{"formula": "Al4PAs2Sb", "sg": "I-42m", "case": "+3% uniaxial strain along [100], other dimensions held", "xc": "DD-RSH-CAM", "calculated electronic band gap [eV]": 1.73}
{"formula": "Th3As4 (thorium arsenide)", "sg": "R-3m", "xc": "DFT-LDA", "calculated electronic band gap [eV]": 0.00, "lab value": "Th3As4 (I-43d): band gap 0.43 eV (experimental value quoted from the Gmelin handbook)"}
{"formula": "BP", "sg": "P-6m2", "case": "-2% uniaxial strain along [1-100]", "xc": "HISS", "calculated electronic band gap [eV]": 1.24, "lab value": "unstrained BP (F-43m): band gap 2.0 eV (300 K)"}
{"formula": "Na3TeO3F3", "sg": "R3", "xc": "RS-DDH", "calculated electronic band gap [eV]": 6.95}
{"formula": "BaCuCrAs2", "sg": "I-4m2", "xc": "HSE06 hybrid DFT", "calculated electronic band gap [eV]": 0.00}
{"formula": "MgCd2ZnTe4 (magnesium cadmium zinc telluride)", "sg": "I-4", "xc": "HISS+SOC", "calculated electronic band gap [eV]": 2.11}
{"formula": "Al2LaCu", "sg": "F-43m", "case": "on the lattice of Mg2LaCu", "xc": "LAK", "calculated electronic band gap [eV]": 0.00}
{"formula": "YScIn2N4 (yttrium scandium indium nitride)", "sg": "I4/mmm", "xc": "DFT-LDA", "calculated electronic band gap [eV]": 0.20}
{"formula": "intermetallic Pt2PdAl", "sg": "Fmmm", "xc": "HSE06 hybrid DFT", "calculated electronic band gap [eV]": 0.00}
{"formula": "BeMgSn2As4 (beryllium magnesium tin arsenide)", "sg": "I-42m", "xc": "BEEF-vdW", "remark": "doubtful: the gap is so narrow that the bands may be crossed or inverted", "calculated electronic band gap [eV]": 0.11}
{"formula": "PbHg2ZnS4 (lead mercury zinc sulfide)", "sg": "I-42m", "xc": "optB88-vdW", "calculated electronic band gap [eV]": 0.94}
{"formula": "Ge3Si7", "sg": "R3m", "case": "+1.5% biaxial strain in the (0001) plane", "xc": "GGA-PBEsol", "calculated electronic band gap [eV]": 0.34, "lab value": "Si0.70Ge0.30 (alloy, amorphous): optical gap 1.5 eV (film, hydrogenated amorphous alloy)"}
{"formula": "BiAlO3", "sg": "P4mm", "xc": "evGW@r²SCAN", "calculated electronic band gap [eV]": 3.10}
{"formula": "BN", "sg": "P-6m2", "case": "+1.5% uniaxial strain along [0001], other dimensions held", "xc": "r²SCAN+rVV10", "calculated electronic band gap [eV]": 4.87, "lab value": "unstrained BN (P-6m2): optical gap 6.04 eV (deep-UV cryogenic micro-photoluminescence of the exciton)"}
{"formula": "SrCaCo4Ge4 (strontium calcium cobalt germanide)", "sg": "Cmmm", "xc": "HSEsol", "calculated electronic band gap [eV]": 0.00}
{"formula": "InGa2AlO6 (indium gallium aluminum oxide)", "sg": "R-3", "xc": "SCAN", "calculated electronic band gap [eV]": 3.32}
{"formula": "WMoS2Se2", "sg": "P-6m2", "xc": "HSE06+D3(BJ)", "calculated electronic band gap [eV]": 1.22, "lab value": "WMoS2Se2 (alloy, P63/mmc): optical gap 1.74 eV (nanostructure, UV-Vis absorbance)"}
{"formula": "Ga2AlPSb2", "sg": "Imm2", "xc": "TASK", "calculated electronic band gap [eV]": 1.44}
{"formula": "Rb2LiRhBr6 (rubidium lithium rhodium bromide)", "sg": "P-3m1", "case": "+3% uniaxial strain along [11-20], other dimensions held", "xc": "GGA-PBEsol", "calculated electronic band gap [eV]": 1.41}
{"formula": "intermetallic Ca2AuAl7", "sg": "P4mm", "xc": "r²SCAN+SOC", "calculated electronic band gap [eV]": 0.00}
{"formula": "Ti3Ta3Al2C4 (titanium tantalum aluminum carbide)", "sg": "P-3m1", "xc": "optB86b-vdW", "calculated electronic band gap [eV]": 0.00}
{"formula": "intermetallic MgPtAgIn", "sg": "F-43m", "xc": "GGA-PBEsol", "calculated electronic band gap [eV]": 0.00}
{"formula": "In5NP2As2", "sg": "R3m", "case": "-2.4% biaxial strain in the (0001) plane, other dimensions held", "xc": "HSE06 hybrid DFT", "calculated electronic band gap [eV]": 0.00}
{"formula": "MgSnO3", "sg": "R3c", "xc": "HSE06 hybrid DFT", "calculated electronic band gap [eV]": 4.12, "lab value": "MgSnO3 (phase not stated): optical gap 3.38 eV (film, direct allowed, spray-deposited from 1:1 Mg:Sn solution, annealed at 500 C, Tauc plot)"}